Simulation summary

LiMnO2 [Fddd, #70] by PBEsol+U → largest atomic spin magnetic moment 3.256 μ_B [experiment: LiMnO2 (Pmmn): ordered moment = 3.69 μB (for Mn, 11 K, neutron powder diffraction)]
6H-perovskite NaBa3Ru2O9 by vdW-DF2 (remark: not the ground state; doubtful: the run may have ended in a false, metastable or unconverged electronic or spin state) → largest atomic spin magnetic moment 0.003 μ_B
Ti2Cr2GaS8 [Imm2, #44] by M06-SX → largest atomic spin magnetic moment 3.154 μ_B
HoH2O2Cl [P2_1/m, #11] by mBEEF → largest atomic spin magnetic moment 3.851 μ_B
MgMn2P2O8F2 [P-1, #2] by PBEsol → largest atomic spin magnetic moment 3.329 μ_B
Mn2Cr3GaS8 [R-3m] by r2SCAN+rVV10 → largest atomic spin magnetic moment 4.238 μ_B
HfSn3S5Se3 [Pm, #6], Bi(Sn) (site 2 of 3), 1/9 substitution by HSE06+D3(BJ) → largest atomic spin magnetic moment 0.114 μ_B
NiRhF6(10-10) surface [R-3, #148], 4.3 Å slab by r²SCAN → largest atomic spin magnetic moment 1.885 μ_B